Within DFT-PBE, lanthanum lutetium aluminum oxide (LaLuAl2O6) (space group Imm2) is found to have an E_form of -3.30 eV/atom.
Experiment gives In (I4/mmm) a volume of 25.49 Å³/atom (diffraction). Within SCAN, bcc indium is found to have an atomic volume of 26.7 Å³ per atom.
Within LAK, the Nb-W-Mo compound Nb3W2Mo2 (space group Fmm2) ((001) biaxial strain, ε = +0.75%) is found to have an electronic density of states near the Fermi level (within about 0.2 eV) of 0.658 states/eV per atom.
Within DFT-PBE, an atomically thin sheet of Re2S2SeTe (remark: doubtful) is found to have a vacuum work function of 3.72 eV.
lithium chromium titanate (space group Imma) ((010) biaxial strain, ε = +0.8%) was studied in DFT-PBEsol, where its longest Cr–X distance (X = first-shell neighbor) equals 1.990 angstrom and its strain along the (010) plane normal equals -0.466 %.
In the lab, ThAl2 (P6/mmm) shows a formation enthalpy of -140 kJ/mol (298 K, direct synthesis calorimetry). Within r2SCAN+rVV10, the Th-Al compound ThAl2 (space group P6/mmm) is found to have an E_form of -0.50 eV/atom.
Within DFT-PBEsol, HfMoAs2O2 (space group C2/m) is found to have an electronic density of states near the Fermi level (within about 0.4 eV) of 0.311 states/eV per atom.
strontium hafnate (space group Imma) ((001) biaxial strain, ε = -1.5%) was studied in DFT-PBE, where its strain energy Es equals 6.024 meV atom⁻¹ and its mean in-plane normal stress in the tension-positive convention equals -4.521 GPa.
ordered W0.5Mo0.5O3 (space group P4/n) was studied in PET-MAD-S 1.6 (machine-learned potential) (remark: without LO-TO splitting), where its highest phonon wavenumber at q = 0 (without LO–TO splitting) equals 1011 cm^-1.
Experiment gives unstrained Sb2O3 (orthorhombic, Pccn) an optical gap of 3.3 eV. Within DFT (LDA), cubic antimony(III) oxide ((001) biaxial strain, ε = +1%) is found to have a theoretical lowest direct band-gap energy E_dir of 3.405 eV.
Within r2SCAN+D3(BJ), InGaPBi (space group P3m1) (remark: doubtful) is found to have an electronic density of states near the Fermi level (within about 0.2 eV) of 0.224 states/eV per atom.
WMoS2Se2 (space group P-6m2) (under biaxial strain of +3.6% in the (0001) plane, other dimensions fixed) was studied in MACE-MPA-0+D3(BJ) (machine-learned potential) (remark: without LO-TO splitting), where its highest phonon wavenumber at q = 0 (without LO–TO splitting) equals 422 cm^-1.
zircon-type LuVO4 (space group I41/amd) was studied in DFT-PBE (remark: doubtful), where its directional harmonic mean hole mass ⟨1/mh*⟩⁻¹ equals 5.585 m_e.
ordered Sn0.75Ge0.25O2 (space group I-42m) was studied in WC, where its theoretical lowest direct band-gap energy E_dir equals 0.894 eV.
Within DFT-r2SCAN, L10 PdZn (space group P4/mmm) (remark: doubtful) is found to have a lowest zone-center optical phonon frequency (negative if imaginary) of 160.8 cm^-1.
Within revPBE, PbZnSSe (space group Pmm2) is found to have a directional harmonic mean hole mass ⟨1/mh*⟩⁻¹ of 0.603 m_e.
cubic perovskite yttrium orthoaluminate was studied in PBE+rVV10L, where its directional harmonic mean hole mass ⟨1/mh*⟩⁻¹ equals 0.744 m_e.
VSSe (space group P3m1) was studied in DFT-r2SCAN (remark: doubtful), where its magnetic moment per atom equals 0.30 Bohr magnetons per atom.
Within DFT (LDA), SrAlS2F (space group P4/mmm) is found to have a stiffness matrix element C44 of 58.38 GPa.
Within DFT-PBE, InAlPSb (space group Pmm2) is found to have an atomic volume of 28.0 Å³ per atom.
zirconium tin titanium oxide (Zr2SnTiO8) (space group I-42m) was studied in DFT-PBE, where its atomic volume equals 11.4 Å³ per atom.
SrMnO3 (space group P63/mmc) (spins alternating (0001) planes) was studied in RPBE (remark: doubtful: it includes the strain energy of another functional's geometry), where its total energy relative to the ferromagnetically initialized calculation equals -199.3 meV per Mn atom.
Within revPBE, Ti2CoCu (space group P4/mmm) is found to have an electronic density of states near the Fermi level (within about 0.2 eV) of 1.141 states/eV per atom and an average electron speed at the Fermi level of 2.714 10⁵ m/s.
Within DFT-r2SCAN, zinc silicon nitride (space group P3m1) (-1% uniaxial deformation along [0001]) is found to have a theoretical energy gap of 0.85 eV.
Within PET-OMat-S (machine-learned potential), Ga3Al3As2Sb4 (space group Cm) is found to have an isotropic shear modulus μ (Hill approximation) of 30.35 GPa, an isotropic Young's modulus in the Voigt–Reuss–Hill (VRH) scheme of 75.83 GPa, a ν_VRH of 0.249, a HV (empirical estimate) of 4.582 GPa, a polycrystalline longitudinal sound velocity of 4.440 km s⁻¹ and a polycrystalline shear wave velocity of 2.565 km s⁻¹.
Within DFT-r2SCAN, In2Mn2N3Cl3 (space group P-6m2) is found to have a magnetic moment per atom of 0.70 Bohr magnetons per atom.
Within GW (G0W0 from PBE), Sb2SSeTe (space group R3m) ((0001) biaxial strain, ε = +1.5%) is found to have a theoretical lowest direct band-gap energy E_dir of 0.547 eV.
Zintl phase NaIn was studied in PBE+D3(BJ) (remark: without LO-TO splitting), where its highest phonon wavenumber at q = 0 (without LO–TO splitting) equals 182 cm^-1.
Within DFT-PBE, ZrVSiGe (space group Pmm2) (at p = 2.5 GPa) is found to have an electronic density of states near the Fermi level (within about 0.2 eV) of 0.537 states/eV per atom.
Experimentally, unstrained CdAs2O6 (P-31m) has a = 4.827, c = 4.866 Å (293 K, diffraction). Within DFT-PBEsol, cadmium metaarsenate (space group P-31m) ((0001) biaxial strain, ε = +1%) is found to have a cell length a of 4.929 angstrom, a unit-cell parameter c of 4.846 angstrom, a volumetric mass density of 5.835 g/cm3, a mean nearest-neighbour distance of 1.911 angstrom, a shortest As–neighbor distance in the first coordination shell of 1.859 angstrom and a longest As–X distance (X = first-shell neighbor) of 1.859 angstrom.
In experiments on unstrained Cu2O (cuprite, Pn-3m), the highest zone-centre phonon is 605 cm⁻¹ (single crystal, infrared reflectance with Kramers-Kronig transformation). Within PBE+D4, Cu2O (space group Pn-3m) (+4.5% uniaxial strain along [110]) (remark: without LO-TO splitting) is found to have a highest phonon wavenumber at q = 0 (without LO–TO splitting) of 651 cm^-1.
GeSi2O6 (space group C2) (-2% uniaxial deformation along [001]) was studied in PET-OMAD-S (machine-learned potential) (remark: without LO-TO splitting), where its highest phonon wavenumber at q = 0 (without LO–TO splitting) equals 1084 cm^-1.